Calculated properties

Fe2Co3NiPd2 intermetallic [P-1] was studied in MACE-MPA-0 (machine-learned potential), where its V/N equals 12.6 Å3/atom.
lutetium zirconium oxide (Lu2ZrO5) [Cmcm] was studied in PET-OMat-S (machine-learned potential), where its V/N equals 15.0 Å3/atom.
Within PBEsol, Hf2Co7NiGa6 [Fmm2] is found to have a V/N of 12.3 Å3/atom.
Within PET-OMat-S (machine-learned potential), Pd5Au7 intermetallic [C2/m] is found to have a V/N of 16.8 Å3/atom.
Sc4FeBi intermetallic [C2/c] was studied in r²SCAN, where its V/N equals 22.9 Å3/atom.
calcium ruthenium iron oxide (Ca3RuFe2O9) [P-3m1] was studied in SevenNet-0 (machine-learned potential), where its V/N equals 11.9 Å3/atom.
Within EAM (force field), Au3Al intermetallic [Fmmm] is found to have a V/N of 17.0 Å3/atom.
Within HSE06, cesium thallium niobium telluride (CsTl2NbTe4) [I-42m] is found to have a V/N of 41.4 Å3/atom.
Within r²SCAN, silver gold aluminum oxide (AgAuAl2O4) [P-6m2] is found to have a V/N of 11.1 Å3/atom.
Cs2PbSn2Te4 [C2/m] was studied in r²SCAN, where its V/N equals 40.8 Å3/atom.
PbSnSSe [Cm] was studied in PBEsol, where its V/N equals 25.6 Å3/atom.
CsKCuBrCl6 [I-4m2] was studied in MACE-MPA-0 (machine-learned potential), where its V/N equals 32.1 Å3/atom.
Within r²SCAN, AlTaO4 [P2/c] is found to have a V/N of 10.1 Å3/atom. In experiments on AlTaO4 (C2/m), the volume is 11.73 Å³/atom (diffraction).
CaNbIr2Al intermetallic [I-4m2] was studied in PBEsol, where its V/N equals 18.9 Å3/atom.
BiVO4 [Pbcn] was studied in PBEsol, where its V/N equals 13.1 Å3/atom. Experimentally, it has a volume of 13.51 Å³/atom (diffraction).
Within rVV10, Sb2STe2 [Pm] is found to have a V/N of 31.5 Å3/atom.
Mg4La4N4SO3 [Cm] was studied in PBEsol, where its V/N equals 17.2 Å3/atom.
Within r²SCAN, Al2AsSb [R-3m] is found to have a V/N of 20.8 Å3/atom.
Within PET-MAD-S 1.6 (machine-learned potential), ordered CuInSe1.25S0.75 [Imm2] is found to have a V/N of 23.2 Å3/atom.
IrPd intermetallic [Fddd] was studied in LDA, where its V/N equals 13.8 Å3/atom.
lanthanum ruthenium indium boride (LaRu2In2B) [P4/mmm] was studied in r²SCAN, where its V/N equals 18.8 Å3/atom.
Sc3AlGe2Se2 [I4/mmm] was studied in PBEsol, where its V/N equals 19.8 Å3/atom.
BaCaCdAsBi [Cmc21] was studied in r²SCAN, where its V/N equals 31.8 Å3/atom.
In3Al2Ga2P2As5 [Cm] was studied in MACE-MPA-0 (machine-learned potential), where its V/N equals 25.2 Å3/atom.
titanium indium nitride (Ti2InN) [R3m] was studied in r²SCAN, where its V/N equals 14.3 Å3/atom.
Sn4Si9C [Cm] was studied in PET-OMat-S (machine-learned potential), where its V/N equals 22.0 Å3/atom.
Within HSE12s, GaSnBi intermetallic [Cm] (remark: doubtful: the k-mesh, or the interpolation on it, may be too coarse) is found to have a V/N of 25.7 Å3/atom.
Within PBEsol, CoAuIn intermetallic [Imma] is found to have a V/N of 17.9 Å3/atom.
Tl2RuCl2Br4 [C2/m] was studied in r²SCAN, where its V/N equals 29.2 Å3/atom.
Within r²SCAN, Sc3AsSe [P21/m] is found to have a V/N of 21.8 Å3/atom.
Within r²SCAN, VRuAg2 intermetallic [P4/nmm] is found to have a V/N of 15.5 Å3/atom.
Zr8N3O2 [C2/m] was studied in MACE-MPA-0 (machine-learned potential), where its V/N equals 15.1 Å3/atom.